compound	symmetry	system	theory	remark	result	lab value
SrH2	-	(001) film, about 14 Å thick, with Br for the outermost H	PBEsol	-	E_vac − E_VBM 5.9 eV	-
ZrCoH₃	Cmcm	-	LDA	-	net magnetization 0.1 Bohr magnetons per atom	-
CaMgSi	-	(11-20) film, about 9 Å thick (on the ordered crystal's own axes), with Cd for the outermost Mg	PBEsol	-	N(E) within ~0.2 eV of E_F 0.598 states/eV per atom	-
beta-PtI₂	-	-	HSE06	-	calculated minimum direct band gap 1.890 eV	-
AlGaAs₂	Cm	-	r2SCAN	-	calculated largest energy gap near the Fermi level 1.450 eV; calculated HOMO-LUMO gap 1.450 eV	-
GeSiP₂	Cm	-	PBE+D3(BJ)	without LO-TO splitting	highest Γ-point phonon frequency 490 cm-1	-
(010) TaPO surface	P2₁/c	11.4 Å film	r2SCAN	doubtful: it includes the strain energy of another functional's geometry	specific surface energy 1.2 J/m²	-
Sc3In2GaN6	C2/m	-	PBEsol	-	calculated minimum direct band gap 2.133 eV	-
K₂MnV₂O₇	P4̄2₁m	Ti_V, 1 in 4	LDA	-	total spin moment per cell 9 μB; largest atomic spin magnetic moment 4.383 μB	-
(100) WMo surface	Cmmm	9.4 Å film	PBEsol	-	mean nearest-neighbour distance 2.640 Å; slab thickness between the outermost nuclei 7.564 Å; closest atom–atom distance 2.611 Å	-
chalcopyrite ZnSnAs₂	-	-	WC	-	calculated electronic band gap 0.0 eV	band gap 0.7 eV (polycrystal, thermal gap from Arrhenius slope of high-temperature conductivity)
Au	Im-3m	(111) surface, 12.4 Å film	PBE+D3(BJ)	-	N(E) within ~0.2 eV of E_F 0.275 states/eV per atom	-
2H-WSSe	P63mc	sheet, 3 layers	rev-vdW-DF2	-	hole effective mass (harmonic mean over directions) 1.200 m0	-
Pb4CdTe5	I4/m	(110) surface, 14.2 Å film	HSE06	-	calculated electronic band gap 1.2 eV	-
NbW₂S₃Se₃	Cm	sheet, 1 layer	r²SCAN+D3(BJ)-ATM	-	work function φ 5.6 eV	-
HfSn₂GeO₈	P2/m	-	PW91	doubtful: it includes the strain energy of another functional's geometry	formation enthalpy -2.1 eV per atom	-